1. La4Sr3O9 (space group Cc): HSE06 hybrid DFT computed E_g 5.34 eV
2. RbBa2HfO4F (space group I4/mcm): HSE06 hybrid DFT computed E_g 5.55 eV
3. Ca2CO3F2 (space group Pbcn): HSE06 hybrid DFT computed E_g 7.39 eV
4. TaRhSmNaO6 (space group P21/m): HSE06 hybrid DFT (remark: 4f levels left out) computed E_g 2.51 eV
5. MoZnO2 (space group P42/mmc): r2SCAN+U computed E_g 2.05 eV
6. AgI (space group P3221): DD-r2SCANH with spin-orbit coupling computed E_g 2.42 eV; vs lab value: AgI (phase not stated): band gap 2.8 eV (298 K)
7. Ti3MnBiGd3O14 (space group R-3m): HSE06 hybrid DFT computed E_g 3.11 eV
8. NiPaC2 (space group P4/nmm): r2SCAN meta-GGA computed E_g 0.00 eV
9. Pb2LaAl3O8 (space group Pn-3m): DD-RSH-CAM with spin-orbit coupling computed E_g 4.79 eV
10. Cu2Pb5Se6 (space group Cm): HSE06 hybrid DFT computed E_g 1.01 eV
11. CdAs4 (space group P21/c): HSE06 hybrid DFT computed E_g 0.20 eV
12. Li2Th2Si3 (space group Cmcm): HSE06 hybrid DFT computed E_g 0.00 eV
13. P (space group Cmcm), treated as non-magnetic: HSEsol computed E_g 1.92 eV; vs lab value: P (black phosphorus): band gap 0.3 eV (multilayer)
14. CeBa6O8 (space group Fm-3m): HSE06 hybrid DFT computed E_g 4.15 eV
15. Nb3AlO6 (space group P6322): r2SCANh computed E_g 2.09 eV
16. SnZn2BeP2Te2 (space group P-4m2): HSE06 hybrid DFT computed E_g 1.52 eV
17. ordered Ga0.5Al0.5BO3 (space group P2/c): r2SCAN meta-GGA computed E_g 4.62 eV
18. InZn2NaTe4 (space group I-42m): an optimally tuned hybrid with spin-orbit coupling computed E_g 1.97 eV
19. ordered Ga0.25Al0.75N (space group P3m1): r2SCAN+rVV10 computed E_g 3.90 eV; vs lab value: Ga0.25Al0.75N (alloy, wurtzite, P63mc): band gap 5.25 eV (film, 300 K, deep-UV photoluminescence)
20. SrAl2O4 (space group C2): G0W0 with spin-orbit coupling computed E_g 7.26 eV; vs lab value: SrAl2O4 (P21): band gap 6.5 eV
21. pyrochlore Lu2Ge2O7: HSE06 hybrid DFT computed E_g 5.30 eV
22. BiLiS2 (space group P3m1): r2SCAN meta-GGA computed E_g 1.94 eV
23. GaYPr8 (space group P4/mmm): DFT (PBEsol) (remark: 4f levels left out) computed E_g 0.00 eV
24. In3ScCu6Lu2O12 (space group R-3): r2SCAN+U computed E_g 1.34 eV